According to PBEsol+D3(BJ), RbKCdO2 in I4mm, no. 107 (ε_biax = +1.5% in the (001) plane) has a calculated bandgap energy of 1.61 eV.
According to r2SCAN+rVV10, TaNb2WTe8 in P-6m2, no. 187 has a mean atomic volume of 27.1 A^3/atom.
According to r2SCAN meta-GGA, Mn3Cr3Ge2 in R32 has a calculated density of 8.452 g/cm^3, a mean distance to the closest neighbouring atom of 2.315 Å, a cell parameter a of 6.374 Å, a lattice parameter c of 7.808 Å and a mean distance between the manganese site and the 14 closest atoms of 2.620 Å.
At the vdW-DF3-opt2 level, Rb2PbBr2I2 in I4/mmm shows an E_f of -1.51 eV atom⁻¹.
According to BEEF-vdW, Ba2RuNbO6 in P4/mmm, no. 123 (P4/mmm-ordered, unlike-pair fraction 33%) has a net magnetic moment μ of 0.11 μB per atom.
According to DFT (PBEsol), Ti4AlN3 MAX phase has a mean atomic volume of 11.1 A^3/atom. Experimentally, it has a volume of 11.33 Å³/atom (diffraction).
According to r2SCAN meta-GGA, HfZr2Ni4As4 in Pm, no. 6 (same cell size and shape as HfZr2Pd4As4) has a spectral reflectance at 589 nm of 48.50 %, an index of refraction at 589 nm of 3.208, an absorption index k at 589 nm of 2.685, an index of refraction at 193 nm of 1.880 and an absorption index k at 193 nm of 2.129.
According to rev-vdW-DF2, HfZr2S5Te in P1, no. 1 has a mean atomic volume of 24.1 A^3/atom.